Simulation summary

1. ZnSnGe2N4 (space group Cm, monoclinic): DFT (r2SCAN) effective mass of electrons 0.45 mₑ
2. hafnium chromium nitride HfCrN2 (space group P-6m2, hexagonal): PET-OMat-S (machine-learned potential) volume per atom 10 Å^3/atom
3. AlTlSSe (space group R3m, rhombohedral), +1.5% biaxial strain in the (0001) plane: optB88-vdW (remark: without LO-TO splitting) maximum zone-center phonon frequency (no LO-TO splitting) 342 cm⁻¹
4. Ge5SSeTe3 (space group Cm), +2% uniaxial strain along [010]: PET-OMat-S (machine-learned potential) strain-induced change in total energy 1.496 meV atom⁻¹, uniaxial stress (tension positive) 0.953 GPa
5. gallium nitride GaN, +1.8% shear strain between [0001] and [11-20]: DFT (LDA) calculated band gap 1.7 eV [measured: unstrained GaN (P63mc): band gap = 3.3 eV (298 K)]
6. alpha-Sn (space group Fd-3m, cubic), +1.6% uniaxial strain along [001]: GFN1-xTB (tight binding) strain-induced change in total energy 0.993 meV atom⁻¹, uniaxial stress (tension positive) 0.570 GPa
7. MnRu3 (space group Cmmm): RPBE density of electronic states g(E) within roughly 0.2 eV on either side of the Fermi level 1.561 states/eV per atom, ⟨vF⟩ 3.253 10⁵ m/s, spin polarization ratio near the Fermi energy 10.24 %, largest atomic spin magnetic moment 2.945 Bohr magnetons
8. HfTiCN (space group I-4m2, tetragonal): MS2 (remark: doubtful: it includes the strain energy of another functional's geometry) formation enthalpy -1.4 eV/atom
9. Bi2InGaO6 (space group P-6m2): DFT-PBEsol calculated direct gap Eg,dir 1.889 eV
10. yttrium lutetium scandium oxide Y2LuScO6 (space group R3, rhombohedral), R3 order with 23% unlike pairs: HSEsol calculated band gap 6.0 eV
11. monoclinic Na2CO3, +1.2% biaxial strain in the (100) plane: MACE-MPA-0 (machine-learned potential) volume per atom 12 Å^3/atom [measured: unstrained Na2CO3 (C2/m): volume = 11.39 Å³/atom (110 K, diffraction)]
12. calcium tin hafnium oxide CaSnHf2O6 (space group Amm2, orthorhombic): DFT (r2SCAN) volume per atom 14 Å^3/atom
13. tin silicide SnSi5 (space group P-6m2, hexagonal): DFT-PBEsol formation enthalpy 0.1 eV/atom
14. Cs2AgYCl6 (space group Fm-3m): AM05 G_Hill 7.67 GPa, E_VRH 20.86 GPa, stiffness matrix element C11 33.02 GPa, stiffness matrix element C12 20.82 GPa, stiffness matrix element C44 8.93 GPa
15. intermetallic Cd2PtZn (space group P4/mmm, tetragonal), -1.2% biaxial strain in the (001) plane: MACE-MPA-0 (machine-learned potential) strain-induced change in total energy 1.615 meV atom⁻¹, half-trace of the in-plane stress tensor (compression negative) -1.173 GPa
16. magnesium tin nitride MgSnN2 (space group P3m1, trigonal), at 12 GPa: DFT-PBE (remark: doubtful: the gap is so narrow that the bands may be crossed or inverted) calculated direct gap Eg,dir 0.029 eV [measured: MgSnN2 (alloy, Fm-3m) at ambient pressure: band gap = 2.3 eV]
17. potassium aluminum niobium oxide KAlNb2O6 (space group P4/mmm, tetragonal): MACE-MPA-0 (machine-learned potential) (remark: without LO-TO splitting) maximum zone-center phonon frequency (no LO-TO splitting) 619 cm⁻¹
18. 4H-SiC: GW (G0W0 from PBEsol) calculated direct gap Eg,dir 4.358 eV [measured: SiC (3C, F-43m): smallest direct gap = 6.0 eV (298 K)]
19. HfSSe, two-dimensional (2D) nanosheet: rSCAN (remark: doubtful) electron affinity χ 5.0 eV
20. ZrHfS4 (space group P-6m2), on the lattice of ZrMoS4: DFT-PBE (remark: doubtful) density of electronic states g(E) within roughly 0.2 eV on either side of the Fermi level 0.115 states/eV per atom
21. Lu2La2N3F3 (space group Pm, monoclinic), +2% biaxial strain in the (001) plane: DFT-PBEsol effective mass of electrons 0.72 mₑ
22. perovskite MnRbF3: BLYP+U magnetic moment per atom 0.0 Bohr magnetons per atom
23. sodium bismuth sulfide NaBiS2 (space group R-3m, rhombohedral), +1.6% biaxial strain in the (0001) plane: r2SCAN+D3(BJ) effective mass of electrons 0.27 mₑ
24. ZrSn3S3Se5 (space group Pm): DFT-PBE (remark: doubtful: it includes the strain energy of another functional's geometry) formation enthalpy -0.6 eV/atom
25. cubic Rb2SiF6: DFT-PBEsol effective mass of electrons 0.53 mₑ
26. OsMoSe2Te2 (space group P2/m, monoclinic): DFT (LDA) (remark: doubtful: it includes the strain energy of another functional's geometry) formation enthalpy -0.1 eV/atom
27. copper manganese bismuth antimonide Cu3Mn3BiSb2 (space group P3m1, trigonal): SevenNet-0 (machine-learned potential) G_Hill 16.86 GPa, E_VRH 46.99 GPa, stiffness matrix element C11 99.25 GPa, stiffness matrix element C12 63.51 GPa, stiffness matrix element C13 60.41 GPa, stiffness matrix element C33 93.83 GPa
28. Sn2S2SeTe (space group P3m1, trigonal): rVV10 ρ_calc 5.175 g/cc, mean nearest-neighbour distance 2.770 Å, unit cell dimension a 3.886 Å, length of lattice vector c 24.93 Å, mean distance d_avg of the 6 nearest atoms from the Sn site 2.988 Å
29. C, two-dimensional (2D) nanosheet, -2% uniaxial strain in its plane, at right angles to a shortest lattice vector: non-SCC DFTB+LJ (tight binding) lowest Γ-point phonon frequency excluding acoustic modes (imaginary reported as negative) 829.9 cm⁻¹
30. molybdenum rhenium telluride MoReTe4 (space group P-6m2, hexagonal): DFT (r2SCAN) (remark: doubtful: the k-mesh, or the interpolation on it, may be too coarse) density of states at the Fermi energy 0.358 states/eV per atom, spin polarization ratio near the Fermi energy 80.94 %
31. gallium aluminum oxide GaAlO3 (space group R-3, rhombohedral), +0.8% biaxial strain in the (0001) plane: PET-MAD-S 1.6+D3(BJ) (machine-learned potential) volume per atom 9 Å^3/atom
32. MoGeSi (space group I4mm, tetragonal), +4.5% uniaxial strain along [110]: DFT (LDA) (remark: doubtful) density of electronic states g(E) within roughly 0.2 eV on either side of the Fermi level 0.141 states/eV per atom